{"formula": "rutile germanium dioxide", "sg": "#136", "case": "strained +6.75% in shear between [100] and [001]", "xc": "GW (G0W0@PBE)", "calculated E_gap [eV]": 3.03, "measured": "unstrained GeO2 (rutile, P42/mnm): band gap = 4.68 eV (10 K, optical absorption)"}
{"formula": "PbSrF4", "sg": "R-3m", "case": "on the lattice of BaSrF4", "xc": "GW (G0W0@PBE)", "calculated E_gap [eV]": 6.99}
{"formula": "tetragonal Al1 Tc2", "sg": "#139", "case": "ε_[001] = -1.5%, uniaxial", "xc": "optB88-vdW", "calculated E_gap [eV]": 0.00}
{"formula": "Ti2AlN", "sg": "P63/mmc", "case": "+0.5% biaxial strain in the (10-10) plane", "xc": "DFT-PBEsol", "calculated E_gap [eV]": 0.00, "measured": "unstrained Ti2AlN (MAX phase, P63/mmc): band gap = 0 eV (a metal, no gap)"}